Simulation summary

Ca₃SbCl₃ in #221 / LDA / volume per atom 28.0 Å3/atom
HfNb₃N₄ in #187 / LDA / volume per atom 10.6 Å3/atom
TiAl₂ in #63 / GGA-PBE / volume per atom 16.2 Å3/atom [experiment: TiAl2 (Cmmm): volume 16.09 Å³/atom (diffraction)]
Ba2BeN2 in I4/mmm / TPSS / volume per atom 20.5 Å3/atom